(001)-oriented theta-Ga₂Cu surface (P4/mmm, tetragonal), 17.3 Å film | rSCAN | computed E_gap: 0.00 eV
(111)-oriented TeS₃ surface (Im3̄m, cubic), 9.6 Å film | RPBE | computed E_gap: 0.27 eV
wurtzite ZnTe (P63mc), (11-20) surface, 6.4 Å film | HSE06@PBE | computed E_gap: 2.65 eV; vs lab value: ZnTe (P63mc): optical gap 3.13 eV (nanostructure, 1.5 nm, (11-20) face, UV-Vis absorption)
(001)-oriented alpha-tellurium dioxide surface, 7.4 Å film | PBEsol | computed E_gap: 3.32 eV; vs lab value: bulk TeO2 (α, P41212): optical gap 3.75 eV
zinc thiogallate (ZnGa₂S₄) (I4̄2m, tetragonal), (101) surface plane, 13.9 Å film | HSE06+D4 | computed E_gap: 3.11 eV
Ir₃NiGe₂Si₂ (Fmm2, orthorhombic) | r²SCAN | computed E_gap: 0.00 eV
2H-tungsten ditelluride (P6₃/mmc, hexagonal), sheet, 4 layers | HSE06@PBE | computed E_gap: 1.27 eV; vs lab value: WTe2 (1T' monolayer, Pmn21): band gap 0.06 eV (monolayer, film, doped, ARPES)
W₃S₄Se₂ (Cm, monoclinic), sheet, 3 layers | LDA | computed E_gap: 0.89 eV
PbSnS₂, (110) film, about 12 Å thick ({100} on the underlying cubic axes), with Mg for the outermost Pb | rev-vdW-DF2 | computed E_gap: 1.05 eV
Na2CoSnO4 (C2/m), (010) surface, 4.7 Å film | r²SCAN | computed E_gap: 0.00 eV
MgSbSe₃ (R3̄, rhombohedral), sheet, 3 layers | r2SCAN+D4 | computed E_gap: 1.37 eV
(010)-oriented SnGaCa₂ surface (Amm2, orthorhombic), 6.8 Å film | LDA | computed E_gap: 0.00 eV
Y2ScGaN4 (Cm) | HSEsol | computed E_gap: 1.73 eV
MgCdIn4O8 (F-43m) | HSE06@PBE | computed E_gap: 2.72 eV
Si₂AsP, sheet | HSE06 | computed E_gap: 2.50 eV
AlGa₂Sb₃ (Imm2, orthorhombic) | rVV10 | computed E_gap: 0.28 eV
Te₂GeO₆ (P2₁/c, monoclinic) | HSE06 | computed E_gap: 5.06 eV
(010)-oriented ZrHfSe₄ surface (P2₁/m, monoclinic), 4.0 Å film | HSE06@PBE | computed E_gap: 2.69 eV
Cd₂SeTe (P3m1, trigonal) | PBEsol | computed E_gap: 0.15 eV
(112̄0)-oriented AlInPAs surface (P3m1, trigonal), 10.3 Å film | rev-vdW-DF2 | computed E_gap: 1.11 eV
In2Al5Ga3Sb10 (Pm) | B3LYP | computed E_gap: 1.30 eV
3C-SiC (F-43m), (110) surface, 9.2 Å film, hydrogen-capped | HSE06+D3(BJ) | computed E_gap: 2.98 eV; vs lab value: bulk SiC (beta, F-43m): band gap 2.4 eV
β-Si3N4 (P63/m), (0001) surface, 7.3 Å film | PBE | computed E_gap: 1.84 eV; vs lab value: bulk Si3N4 (amorphous): band gap 5.0 eV (stoichiometric)
CdPbO2 (P21/m), (010) surface, 8.0 Å film | PBEsol | computed E_gap: 2.08 eV